First-principles data

Task: estimate the r²SCAN result for an AlY₃N(210) slab (Pm3̄m, cubic).
Answer: work function φ 3.17 eV

Task: estimate the r2SCAN+rVV10 result for Sn₃NiAg₈Te₄S₈ (Cm, monoclinic).
Answer: maximum magnetic moment on an individual atom 1.14 Bohr magnetons, saturation magnetic polarisation Js 0.00 T, absolute DOS spin polarization at EF 0.00 % and magnetic energy difference ΔE = E_other − EFM (lowest-energy other order) -31 meV per magnetic atom

Q: What does PET-MAD give for a Ni₄DyP₃(102) slab (P4/mmm, tetragonal)?
A: The MLIP molecular adsorption energy of CH₄ (MLIP-relaxed structures) is -0.30 eV.

Task: estimate the r²SCAN result for a Ga₂Ru(101) slab (Fddd, orthorhombic).
Answer: surface energy per unit area 1.73 J/m²

Q: What does r²SCAN give for Ir₂MgY₂ (P4/mbm, tetragonal)?
A: The V/N is 21.2 Å3/atom.

Task: estimate the r²SCAN result for the (11-20) surface of Nb4Ru (R-3m).
Answer: surface energy per unit area 2.48 J/m²

Task: estimate the r²SCAN result for A15 V₃Ge (no spin).
Answer: V/N 13.3 Å3/atom
When V3Ge (Pm-3n) is measured, the volume is 13.69 Å³/atom (diffraction).

Task: estimate the r²SCAN result for the (31-2) surface of Ni4AlGe3 (Cm) (no spin).
Answer: surface energy per unit area 1.56 J/m²

Q: What does HSE06 give for Bi₂LaLi₂Na (P3̄m1, trigonal)?
A: The calculated energy band gap is 0.45 eV.

Q: What does r²SCAN give for a Be₃Nb(0001) slab (R3̄m, rhombohedral) (remark: on the NbBe2 side of (0001), next to Be and Nb)?
A: The r²SCAN barrier height ΔE‡ for dissociating adsorbed H₂ is 0.16 eV, the final-state energy for H₂ dissociation onto adjacent sites (r2SCAN) is -1.20 eV and the transition-state energy ETS for dissociative adsorption of H₂ (r²SCAN) is -0.18 eV.

Q: What does r²SCAN give for a Hf₂Te₃(0001) slab (R3̄, rhombohedral)?
A: The surface energy per unit area is 0.59 J/m².

Q: What does r2SCAN+U give for GaFeBi₂O₆ (R3, rhombohedral)?
A: The net magnetization is 0.00 μ_B/atom.

Task: estimate the r²SCAN result for ZnSc₂N (P4/nmm, tetragonal).
Answer: compression modulus 113 GPa

Task: estimate the r2SCAN+rVV10 result for BiPd₂Te (P6̄m2, hexagonal).
Answer: V/N 21.9 Å3/atom

Q: What does r2SCAN+D4 give for Bi₂GeSe₄ (R3̄m, rhombohedral)?
A: The ΔHf is -0.35 eV/atom.

Task: estimate the r2SCAN+rVV10 result for a neutral missing mercury atom in ordered Mg₀.₅Hg₀.₅Se (Pmn2₁, orthorhombic).
Answer: vacancy-induced Δμ_tot 0.00 Bohr magnetons